{"compound": "PdO2", "space_group": "P63mc", "method": "r²SCAN+D3(BJ)", "electron effective mass m* [mₑ]": 0.78}
{"compound": "Mg2CdI6", "space_group": "C2/m", "method": "PET-OMat-S+D3(BJ) (machine-learned potential)", "remark": "without LO-TO splitting", "highest Γ-point phonon frequency [1/cm]": 245}
{"compound": "4H-Au", "space_group": "P63/mmc", "method": "r²SCAN+rVV10", "near-Fermi-level density of states (DOS, window half-width ≈ 0.2 eV) [states/eV per atom]": 0.274, "mean Fermi velocity ⟨vF⟩ [10⁵ m/s]": 13.98}
{"compound": "SrAu4Ag", "space_group": "F-43m", "method": "BLYP", "ΔEf [eV atom⁻¹]": -0.50}
{"compound": "rutile RuO2", "method": "MACE-MPA-0 (machine-learned potential)", "volume per atom [Å³/atom]": 11.0, "experimental value": "volume 10.45 Å³/atom (diffraction)"}
{"compound": "MnZnS2", "space_group": "P-4m2", "method": "MGGAC", "net spin moment [μB per atom]": 0.00}
{"compound": "Ba2CuN2", "space_group": "I4/mmm", "method": "PBEsol+SOC", "near-Fermi-level density of states (DOS, window half-width ≈ 0.2 eV) [states/eV per atom]": 0.722}
{"compound": "ScHAt2", "space_group": "P63/mmc", "system": "on the lattice of YHAt2", "method": "rVV10", "remark": "without LO-TO splitting", "highest Γ-point phonon frequency [1/cm]": 823}
{"compound": "orthorhombic CsPbBr3", "space_group": "Pnma", "system": "under uniaxial strain of +1.6% in the [010] direction", "method": "DD-r²SCANH", "calculated band gap [eV]": 4.69}
{"compound": "HfTaNb4N6", "space_group": "P-6m2", "method": "r²SCAN+SOC", "ΔEf [eV atom⁻¹]": -1.37}
{"compound": "Zn9Al2Ga", "space_group": "P-1", "method": "optB86b-vdW", "remark": "doubtful: it includes the strain energy of another functional's geometry", "enthalpy of mixing ΔH_mix from the C2/m end members Zn3Al and Zn3Ga [meV/atom]": 0.113}
{"compound": "ordered WS1.5Te0.5", "space_group": "P3m1", "system": "under uniaxial strain of +2% in the [11-20] direction", "method": "r²SCAN+rVV10", "volume per atom [Å³/atom]": 20.0}